Calculated properties

* Rb2ZnU3S8 (space group R3m): r²SCAN+rVV10 mean atomic volume 32 Å3/atom
* Cu5Mn2(PO4)4(OH)2 (space group P-1): r²SCAN+U mean atomic volume 11 Å3/atom; vs experimental value: volume = 10.56 Å³/atom (diffraction)
* LaNi2Zn4 (space group P42/mnm): r2SCAN meta-GGA mean atomic volume 16 Å3/atom
* SrPd2In3 (space group C2/m): r2SCAN meta-GGA mean atomic volume 23 Å3/atom
* Tl2WI2Cl4 (space group C2/m): r²SCAN+U+rVV10 mean atomic volume 31 Å3/atom
* NaTlPb2Br6 (space group R3): r²SCAN+rVV10 mean atomic volume 35 Å3/atom
* Au2GaBi (space group Pmmn): r2SCAN meta-GGA mean atomic volume 22 Å3/atom
* Hg3TeS2F6 (space group P-3m1): r²SCAN+rVV10 mean atomic volume 20 Å3/atom
* Cs3LuAs2S8 (space group P-1): r²SCAN+rVV10 mean atomic volume 31 Å3/atom
* Y4RhSn (space group C2/c): r2SCAN meta-GGA mean atomic volume 28 Å3/atom
* KTaWO6 (space group Ima2): r2SCAN meta-GGA mean atomic volume 16 Å3/atom
* Zn2(O2)F4 (space group C2/m): r²SCAN+rVV10 mean atomic volume 13 Å3/atom
* HfZrPtCu (space group Amm2): r2SCAN meta-GGA mean atomic volume 18 Å3/atom
* dilithium iron tetrachloride (space group Cmmm): r²SCAN+U mean atomic volume 19 Å3/atom
* Zr2Mo4C3As3 (space group C2/c): r2SCAN meta-GGA mean atomic volume 14 Å3/atom
* C17H14O (space group P-1): r²SCAN+rVV10 mean atomic volume 9 Å3/atom
* SrRhSi3 (space group I4mm): r2SCAN meta-GGA mean atomic volume 18 Å3/atom
* MnCu5Ga2 (space group P4/mmm): r2SCAN meta-GGA mean atomic volume 13 Å3/atom
* KCaCeBr6 (space group P-31c): r²SCAN+U mean atomic volume 38 Å3/atom
* NH4LiPO3F (space group P21/c): r²SCAN+rVV10 mean atomic volume 9 Å3/atom; vs experimental value: volume = 9.00 Å³/atom (diffraction)
* RbCuBr2F (space group P21/m): r²SCAN+rVV10 mean atomic volume 24 Å3/atom
* CaMgPdAg (space group F-43m): r2SCAN meta-GGA mean atomic volume 20 Å3/atom
* Cu2AuGeS4 (space group I-42m): r2SCAN meta-GGA mean atomic volume 19 Å3/atom
* La2RuIrIn4 (space group Amm2): r2SCAN meta-GGA mean atomic volume 23 Å3/atom
* KH2S4 (space group P1): r²SCAN+rVV10 mean atomic volume 21 Å3/atom
* C13H10Br2N2O (space group C2/c): r²SCAN+rVV10 mean atomic volume 11 Å3/atom
* Ba3Zn2In2Sn4 (space group P-3m1): r2SCAN meta-GGA mean atomic volume 33 Å3/atom
* La6Ag2AuC (space group P2_1/c): r2SCAN meta-GGA mean atomic volume 30 Å3/atom
* C6H13Cl2NO (space group P-1): r²SCAN+rVV10 mean atomic volume 9 Å3/atom; vs experimental value: volume = 9.54 Å³/atom (120 K, diffraction)
* CoIrGaAl (space group P4mm): r2SCAN meta-GGA mean atomic volume 13 Å3/atom
* ScFe3 (space group R-3m): r2SCAN meta-GGA mean atomic volume 14 Å3/atom
* Ti2V5Mo2 (space group C2/m): r2SCAN meta-GGA mean atomic volume 15 Å3/atom